Calculations on tetragonal PbSn4S5 in I4/mmm (biaxial ε∥ = +0.8%, (001) plane) with MACE-MPA-0 (machine-learned potential) yield a V/N of 25.9 Å^3/atom.

With r²SCAN+rVV10, we obtain for tetragonal tantalum monoarsenide (TaAs) in I4_1md a V/N of 17.3 Å^3/atom.

With EAM (force field), we obtain for D019 trititanium aluminide (biaxial ε∥ = -2.25%, (0001) plane) a V/N of 16.7 Å^3/atom. Experimentally, unstrained Ti3Al (P63/mmc) has a volume of 16.72 Å³/atom (300 K, diffraction).

Calculations on CdZnSeTe in Ima2 with Stillinger-Weber (force field) yield a V/N of 28.0 Å^3/atom.

With PBE, we obtain for rhombohedral KNbSe3 in R3m a V/N of 28.0 Å^3/atom.

With PBE, we obtain for orthorhombic PdNiSi2 in Pmn2_1 (under uniaxial strain of -4.5% in the [010] direction) a V/N of 13.5 Å^3/atom.

With PBE, we obtain for In2Ga2SiO8 in C2/m a V/N of 12.5 Å^3/atom.

Calculations on orthorhombic Pb2ZrSnO6 in Pmm2 with revPBE yield a V/N of 15.1 Å^3/atom.

With MACE-MPA-0 (machine-learned potential), we obtain for monoclinic LiMn2O3 in C2/c (biaxial ε∥ = +2%, (100) plane) (remark: not the ground state) a V/N of 10.6 Å^3/atom.

With MACE-MPA-0 (machine-learned potential), we obtain for hexagonal LaPt3B in P6/mmm a V/N of 17.2 Å^3/atom.

With RPBE, we obtain for rhombohedral InGaPAs in R3m (biaxial ε∥ = +1.5%, (0001) plane) a V/N of 26.5 Å^3/atom.

With PBEsol, we obtain for MnCo3 in P4/mmm (+1% biaxial strain in the (001) plane) a V/N of 11.1 Å^3/atom.

With RPBE, we obtain for PtCoB2 in I-4m2 (+0.5% biaxial strain in the (001) plane) a V/N of 9.6 Å^3/atom.

Calculations on HgSiN2 in Pna21 (at 2.5 GPa) with revPBE+D3(BJ) yield a V/N of 12.0 Å^3/atom.

Calculations on elpasolite Rb2NaYF6 in Fm-3m with vdW-DF-cx yield a V/N of 17.8 Å^3/atom. Measurements on it find a volume of 17.59 Å³/atom (diffraction).

Calculations on gold (Au) with PBE yield a V/N of 17.9 Å^3/atom. Measurements on it find a volume of 16.88 Å³/atom (293 K, diffraction).

Calculations on epsilon-gallium(II) telluride with SevenNet-0+D3(BJ) (machine-learned potential) yield a V/N of 30.0 Å^3/atom. As measured, GaTe (C2/m) has a volume of 29.94 Å³/atom (diffraction).

With PBE, we obtain for monoclinic Fe4IrPb7 in Cm a V/N of 22.9 Å^3/atom.

With LDA, we obtain for cubic CuPtSb in F-43m a V/N of 18.1 Å^3/atom.

With PET-OMat-S (machine-learned potential), we obtain for Ti2Pt2AlP in R3m a V/N of 17.5 Å^3/atom.

Calculations on hexagonal ordered Mg0.5Zn0.5Se in P6_3mc (biaxial ε∥ = +3.6%, (0001) plane) with PET-OMat-S+D3(BJ) (machine-learned potential) yield a V/N of 25.3 Å^3/atom.

With Stillinger-Weber (force field), we obtain for monoclinic Cd3HgS2Se2 in Cm a V/N of 26.3 Å^3/atom.

With LDA, we obtain for trigonal HfMoS3Te in P3m1 a V/N of 19.9 Å^3/atom.

Calculations on tetragonal ZrSi4GeN8 in I-4 (biaxial ε∥ = -1.6%, (001) plane) with GFN1-xTB (tight binding) yield a V/N of 11.1 Å^3/atom.

Calculations on Mg3CdO4 in Pm-3m with revPBE yield a V/N of 11.3 Å^3/atom.

Calculations on indium(III) antimonide-IV in Cmcm with PBEsol yield a V/N of 27.0 Å^3/atom. In experiments on InSb (F-43m), the volume is 34.12 Å³/atom (diffraction).

With PBEsol, we obtain for ZrW4C5 in P-6m2 a V/N of 10.8 Å^3/atom.

Calculations on cubic Sc6InSnC2 in Fm-3m (under uniaxial strain of +1% in the [110] direction) with PBE yield a V/N of 18.8 Å^3/atom.

With PET-OMat-S (machine-learned potential), we obtain for rhombohedral GaAlO3 in R3c (biaxial ε∥ = +2.4%, (0001) plane) a V/N of 9.7 Å^3/atom.

With GFN1-xTB (tight binding), we obtain for NbMoS4 in P-6m2 (-0.5% uniaxial strain along [11-20]) a V/N of 17.0 Å^3/atom.

Calculations on D023 zirconium trialuminide (P = 8 GPa) with PBE yield a V/N of 16.3 Å^3/atom. As measured, ZrAl3 (I4/mmm) at ambient pressure has a volume of 17.26 Å³/atom (diffraction).

With SCAN, we obtain for θ-tantalum mononitride (biaxial ε∥ = -1.5%, (0001) plane) a V/N of 10.4 Å^3/atom. Experiment gives unstrained TaN (P-6m2) a volume of 10.78 Å³/atom (diffraction).